With PBEsol, we obtain for RbTaSe2 (P-6m2, No. 187) a bulk modulus K of 65 GPa.
With PBEsol, we obtain for TiNiP (P63/mmc, No. 194) a bulk modulus K of 184 GPa.
Calculations on HfSnS2Te2 (P3m1, No. 156) with HSE06+D3(BJ) yield a bulk modulus K of 38 GPa.
With SevenNet-l3i5 (machine-learned potential), we obtain for GaTaO4 (Cmmm, No. 65) a bulk modulus K of 184 GPa.
Calculations on Ti2MoAl (Fm-3m, No. 225) with r2SCAN yield a bulk modulus K of 158 GPa.
Calculations on monoclinic HfO2 (P21/c) (at 2 GPa) with PET-OMAD-S (machine-learned potential) yield a bulk modulus K of 182 GPa. When HfO2 (P21/c) is measured, the bulk modulus is 195 GPa (X-ray diffraction under pressure).
Calculations on Cu2AgAl3S6 (C2) with SevenNet-l3i5 (machine-learned potential) yield a bulk modulus K of 76 GPa.
Calculations on ScPtCoIn (F-43m) with PET-OMat-S (machine-learned potential) yield a bulk modulus K of 131 GPa.